First-principles data

Formula; Symmetry; expt.; Theory; V/N [Å³ per atom]
SrCoCl4; I41/a; -; r²SCAN+U+rVV10; 25
SnAuPdY; F-43m, no. 216; -; r2SCAN; 20
AlAuSc2; P4/mmm, no. 123; -; r2SCAN; 20
Pd8Ca; I4/mmm, no. 139; -; r2SCAN; 16
IrNi6V; Amm2, no. 38; -; r2SCAN; 11
dimorphite (As4S3); -; volume 26.28 Å³/atom (diffraction); r²SCAN+rVV10; 26
C22H10O4; P-1; volume 10.35 Å³/atom (113 K, diffraction); r²SCAN+rVV10; 10
PmNaBr4; P2/m, no. 10; -; r²SCAN+rVV10; 33
AuMoTi3; Cmcm, no. 63; -; r2SCAN; 16
CaBi2RuO8; P2/m; -; r2SCAN; 13
RuMn5Nb6; Immm, no. 71; -; r2SCAN; 14
Ra5GeBr5; C2/m, no. 12; -; r²SCAN+rVV10; 44
Cu2PdNiSc4; R-3m, no. 166; -; r2SCAN; 17
Sn3MnTe4; Cmmm, no. 65; -; r²SCAN+rVV10; 30
ZnIr5Mg2Si2; P4/mbm, no. 127; -; r2SCAN; 15
VTa3Ba4O12; Im-3m, no. 229; -; r²SCAN+U; 14
Be8K6O11; P-1, no. 2; -; r2SCAN; 13
MnZn2RbCl8; P-1, no. 2; -; r²SCAN+U+rVV10; 24
MoCs2O2S2; P2_1/c, no. 14; -; r²SCAN+rVV10; 28
Mg3Rh2Pd; P4/mmm; -; r2SCAN; 15
Pd7ScP2; I4/mmm, no. 139; -; r2SCAN; 15
MnNbB; Pmma, no. 51; -; r2SCAN; 11
PbCaGeCl6; P4_2nm, no. 102; -; r²SCAN+rVV10; 29
Al9Mn2Sr; P6/mmm, no. 191; -; r2SCAN; 18